DFT results

formula & space group & system & method & cell volume per atom [Å^3/atom] & measured \\
\hline
MoCu8 & I4/mmm & - & SevenNet-0 (machine-learned potential) & 12.5 & - \\
LiLa2RuO6 & P21/c & -2% uniaxial strain along [100] & PET-OMat-S+D3(BJ) (machine-learned potential) & 12.2 & unstrained LiLa2RuO6 (P21/c): volume 12.20 Å³/atom (diffraction) \\
Sr₂Ni₆Sn & C2/m & +0.5% uniaxial strain along [100] & DFT-PBEsol & 16.3 & - \\
Pd₃Al & Fm3̄m & - & DFT (LDA) & 14.0 & - \\
PdNb2S6 & C2/m & at 0.5 GPa & rVV10 & 19.7 & - \\
Cu₃AlGa₂Te₆ & Cm & Cm order with 40% unlike pairs & DFT-r2SCAN & 27.6 & - \\
C₁₀H₈BrN₃O₂ & P2₁/m & - & MACE-MPA-0+D3(BJ) (machine-learned potential) & 11.6 & volume 11.25 Å³/atom (295 K, diffraction) \\
Ta5WMo4 & P4/mmm & - & MACE-MPA-0 (machine-learned potential) & 16.9 & - \\
Se (selenium) & R3̄m & at 4 GPa & rVV10 & 24.3 & Se (P21/c) at ambient pressure: volume 29.81 Å³/atom (299 K, diffraction) \\
BaAuSn & P6₃/mmc & - & DFT (LDA) & 29.8 & - \\
C₃₂H₂₆N₂O₄ & P1̄ & - & PBEsol+D3(BJ) & 8.2 & volume 8.84 Å³/atom (150 K, diffraction) \\
I & I4/mmm & - & rev-vdW-DF2 & 37.9 & I (Cmce): volume 42.63 Å³/atom (diffraction) \\
Gd₃Si₇ & Cmmm & - & DFT-HSE06 & 19.2 & - \\
Fe₃Co₂Pt₆Ni & Amm2 & at 4.5 GPa & DFT-PBEsol & 12.9 & - \\
Mn₂Fe₃Sn₃ & Pmmm & - & SevenNet-0 (machine-learned potential) & 15.6 & - \\
LaFeO3 & Imma & - & PET-OMat-S (machine-learned potential) & 12.5 & LaFeO3 (Pnma): volume 12.10 Å³/atom (50 K, diffraction) \\
Ge4Sn2SeTe5 & P3m1 & - & MACE-MPA-0 (machine-learned potential) & 29.3 & - \\
Al₅P₄As & R3̄m & - & DFT-PBEsol & 16.4 & - \\
Pd₂In₃ & P3̄m1 & -2.4% biaxial strain in the (0001) plane & DFT-r2SCAN & 19.4 & - \\
ZrTi₂V₆ & C2/m & at 10 GPa & SevenNet-l3i5 (machine-learned potential) & 14.3 & - \\
FePd₃Ni₄ & Immm & - & DFT-r2SCAN & 12.5 & - \\
SbS & P3̄m1 & +1% biaxial strain in the (0001) plane & r2SCAN+D4 & 26.0 & - \\
Ta₄Ti₃W & P4/mmm & - & DFT-PBEsol & 16.8 & - \\
MoS2 & R-3m & - & rev-vdW-DF2 & 17.5 & MoS2 (R3m): volume 17.68 Å³/atom (diffraction) \\